Calculated properties

Tl2U3SbO12 [C2/m] / r²SCAN+U / distance to the next valence band of its spin: 0.87 eV / distance to the valence top of the other spin: 0.89 eV
HgCs2S2 [Pbam, orthorhombic] / HSE06 / theoretical least direct gap: 3.34 eV / theoretical band gap with spin-orbit coupling: 3.29 eV / theoretical least direct gap with spin-orbit coupling: 3.36 eV
Zr2Ni2P3 [C2/m] / r²SCAN / interband ε2 (3 eV): 14 / interband ε2 (5 eV): 9.5
Al6Ag2Ba [P4/mmm, tetragonal] / r²SCAN / mean Bader charge (Ba): 1.23 e / mean Bader charge (Ag): -1.30 e / mean Bader charge (Al): 0.23 e
Na3Ta2NbN6 [C2/m] / r²SCAN / theoretical least direct gap: 1.77 eV / theoretical band gap with spin-orbit coupling: 1.45 eV
PtMoZrHf [F-43m, cubic] / r²SCAN / energy of formation: -0.63 eV per atom
TaCe2NaO6 [P21/c, monoclinic] / r²SCAN+U / site moments (Ce): 0.94 μB
Ga2Ni3La [P6/mmm, hexagonal] / r²SCAN / volume: 15.6 Å³ per atom
Sc2Ac2Ge2C [I4/mmm, tetragonal] / r²SCAN / states at Fermi level with spin-orbit coupling: 0.07 per eV per atom
Os2PrSi2 [I4/mmm, tetragonal] / r²SCAN / states at the Fermi level: 0.46 per eV per atom
Ta3SeIBr6 [P3m1, trigonal] / r²SCAN+rVV10 / electrons per atom (filled shells, Br 4p): 5.2 / band centre from the valence band top (filled shells, Br 4p): -3.96 eV
CaLa2Sn9 [P4/mmm] / r²SCAN / resistivity times mean free path along worst axis: 12.6 ×10⁻¹⁶ Ω m²
ZnSb [P21/c, monoclinic] / r²SCAN+rVV10 / nearest neighbours (Zn–Sb): 2.62 Å
Bi4Ga4CdS [R3m, rhombohedral] / r²SCAN+rVV10 / elastic constant (C11): 84.1 GPa / elastic constant (C12): 31.3 GPa / elastic constant (C13): 25.5 GPa / elastic constant (C33): 90.5 GPa / elastic constant (C44): 19.6 GPa / elastic constant (C14): -7.2 GPa
GaCrWO6 [P42nm] / r²SCAN+U / hole mass (in the ab plane): 5.3 m_e / hole mass (along c): 17 m_e
TiCs2Cl6 [Fm-3m, cubic] / r²SCAN+rVV10 / theoretical band gap: 2.52 eV [measured: TiCs2Cl6 (Fm-3m): optical gap = 2.54 eV (film, optical absorption onset)]
Ti3Hf2As2 [C2/m, monoclinic] / r²SCAN / electrons per atom (filled shells, As 4p): 3.8 / band centre from the Fermi level (filled shells, As 4p): -4.39 eV
RbFrAt2O6 [Pm, monoclinic] / r²SCAN / energy of formation: -0.94 eV per atom
C11H8Br2N4 [Cc, monoclinic] / r²SCAN+rVV10 shifted to the HSE06 gap / theoretical onset above band gap: 0.00 eV / onset of direct absorption at 10 per μm: 2.74 eV / direct absorption at 589 nm: 0.00 per μm / efficiency of an ideal solar cell 0.5 μm thick by direct absorption: 8.5 %
ZrLiSbS4 [Imma, orthorhombic] / r²SCAN / mean electron mass: 0.72 electron masses
CaPd3Cu8 [P3m1] / r²SCAN / mean interband ε2 from 800 to 2500 nm: 37
ZnCu2Y [Pnma, orthorhombic] / r²SCAN / unscreened plasma energy of free electrons: 4.24 eV / least unscreened plasma energy over polarisations: 2.61 eV / lowest plasmon: 13.08 eV / plasmonic quality −ε1/ε2 at 633 nm: 0.30 / sunlight absorbed by an opaque piece: 36 % / daylight through a 10 nm film: 26 %
SnTi3H [Pm-3m, cubic] / r²SCAN / plasma frequency: 2.13 eV / rms Fermi velocity: 1.65 ×10⁵ m/s / resistivity times mean free path: 20.3 ×10⁻¹⁶ Ω m²
SnPtMgCa [Amm2, orthorhombic] / r²SCAN / energy of formation: -0.82 eV per atom